formula	symmetry	case	theory	remark	result	expt.
SiGe7	P3m1	-4.5% uniaxial strain along [0001]	DFT (r2SCAN)	-	uniaxial stress, positive in tension -7.910 GPa	-
NbAgLi2O4	No. 187	-	DFT-PBEsol	-	volume 13 Å³ per atom	-
ZrNbO4	No. 123	+1.2% [110] uniaxial strain	MACE-MPA-0 (machine-learned potential)	-	volume 11 Å³ per atom	-
FeCo	P-6m2	-	DFT-PBEsol	-	density of states within about 0.2 eV of the Fermi level 1.738 states/eV per atom; mean Fermi velocity 2.543 10⁵ m/s	-
Ru3Ir	Pmm2	-	DFT (r2SCAN)	-	volume 14 Å³ per atom	-
Al4Se3S	P3m1	-1.5% biaxial strain in the (0001) plane, other dimensions held	PET-OMAD-S+D3(BJ) (machine-learned potential)	-	energy relative to the unstrained cell 4.093 meV/atom; mean in-plane stress, positive in tension -2.041 GPa	-
3R-WS2	-	-	r²SCAN+rVV10	-	volume 18 Å³ per atom	volume = 17.74 Å³/atom (diffraction)
InS	-	sheet	DFT (r2SCAN)	-	electron affinity 4.6 eV	-
ordered Mg0.6Zn0.4Se	No. 139	-	DFT-PBEsol	without LO-TO splitting	highest zone-center phonon frequency 256 cm⁻¹	-
BiCs3	No. 225	-	DFT-PBEsol	-	hole mass (harmonic mean over directions) 0.617 m_e	-
LaYH2O4	Pm	-	GW (G₀W₀@PBE)	-	theoretical smallest direct gap 5.777 eV	-
Cs2HF	No. 166	-1.2% [0001] uniaxial strain	WC	-	theoretical smallest direct gap 3.400 eV	-